Pb2SnS3 [Immm], +4.5% biaxial (001) strain at constant perpendicular cell length / HSE06 / computed Eg^dir: 0.636 eV
ordered Cd0.5Hg0.5Te [P3m1], at a pressure of 4 GPa / HSE06 / computed Eg^dir: 0.676 eV
In2TeSe [R3m], at 4 GPa / PBE0@PBE / computed Eg^dir: 1.166 eV
AuBr, sheet / PBE0@PBE / computed Eg^dir: 3.815 eV
cubic ZrPbO3 [Pm-3m], input space group Pmmm, No. 47 / GGA-PBEsol / computed Eg^dir: 2.367 eV
C3Si2 [R3m], (11-20) plane strained biaxially by -1% / revTPSS (remark: doubtful: the gap is so narrow that the bands may be crossed or inverted) / computed Eg^dir: 1.594 eV
tetragonal BaO2 [I4/mmm], +5.4% shear strain between [001] and [100] / LAK / computed Eg^dir: 2.815 eV
GaAl3N4 [Cm], -0.5% biaxial strain in the (001) plane / HSE06@PBE / computed Eg^dir: 4.911 eV; vs observed: Al0.75Ga0.25N (alloy, wurtzite, P63mc): band gap 5.25 eV (film, 300 K, deep-UV photoluminescence)
ordered W0.5Mo0.5Se2 [P-6m2], (0001) plane strained biaxially by +1.5% / LDA / computed Eg^dir: 1.198 eV; vs observed: unstrained W0.5Mo0.5Se2 (alloy, P63/mmc): smallest direct gap 1.6 eV (80 K, reflectance)
ordered Mg0.5Cd0.5GaAlO4 [Imm2], uniaxially strained by +2% along [100] / HSE06@PBE / computed Eg^dir: 4.387 eV
ordered WS1.5Se0.5, atomically thin sheet / GFN1-xTB (tight binding) / computed Eg^dir: 2.140 eV
ordered Zr0.5Ti0.5O2 [Pmmn] / PBEsol0 / computed Eg^dir: 4.502 eV; vs observed: Zr0.5Ti0.5O2 (alloy, Pbcn): band gap 3.65 eV (diffuse reflectance at room temperature)
GaTaC2 [P63mc] / r²SCAN / computed Eg^dir: 1.428 eV
BiAgCs2Cl6 [Fm-3m], at the lattice parameters of Cs2AgInCl6 / PBE0 / computed Eg^dir: 4.591 eV
ordered CdS0.5Se0.5 [I212121], (001) plane strained biaxially by -1% / TPSS / computed Eg^dir: 0.989 eV
molysite (FeCl3) [R-3] / rVV10 / computed Eg^dir: 0.636 eV